We ran r2SCAN on spinel CdCr2S4 (Fd-3m) and found that its largest on-site spin moment is 2.806 μB. As measured, it has an ordered moment of 3 μB (normal cubic spinel, single crystal, for Cr, 2 K, SQUID magnetometry).
We ran PBE+D3(BJ) on ordered W₀.₅Mo₀.₅S₂ (Pm, #6) (biaxial ε∥ = -0.5%, (001) plane) and found that its maximum distance from S to its first-shell neighbors is 2.404 Å and its out-of-plane strain normal to (001) is 0.260 %.
When MgS₂Sn (P4mm, #99) is calculated with rev-vdW-DF2, the ρ is 3.518 g/cm3, the avg. NN distance rNN is 2.552 Å, the length of lattice vector a is 4.908 Å, the c-axis length is 4.060 Å and the average S-site bond length (4 nearest neighbors) is 2.634 Å.
When iron (Fm3̄m, #225) is calculated with PBEsol (remark: doubtful), the length of lattice vector a is 3.402 Å, the ρ is 9.419 g/cm3, the avg. NN distance rNN is 2.406 Å, the smallest first-neighbour distance of iron is 2.406 Å and the maximum distance from Fe to its first-shell neighbors is 2.406 Å. In experiments on Fe (Fm-3m), a = 3.577 Å (nanostructure). In experiments on Fe (native iron, cubic, Im-3m), the density is 7.88 g/cm³.
When ClF₂Na (R3̄m, #166) is calculated with PBEsol, the length of lattice vector a is 5.123 Å, the c-axis length is 8.267 Å, the ρ is 2.557 g/cm3 and the avg. NN distance rNN is 1.961 Å.
We ran GFN1-xTB (tight binding) on B2NP (R3m) (-0.75% biaxial strain in the (0001) plane) and found that its wavenumber of the lowest-lying optical phonon at the Brillouin zone centre (negative if imaginary) is 281.0 cm⁻¹.
We ran r²SCAN+rVV10 on alpha′-Ag3In (Pm-3m) and found that its N(E) within ~0.2 eV of EF is 0.293 states/eV per atom and its mean magnitude of the group velocity on the Fermi surface is 12.78 10⁵ m/s.
When otavite (cadmium carbonate) (R3̄c, #167) (biaxial ε∥ = -2.4%, (101̄0) plane) is calculated with HSE06@PBE, the calculated smallest direct gap is 5.342 eV.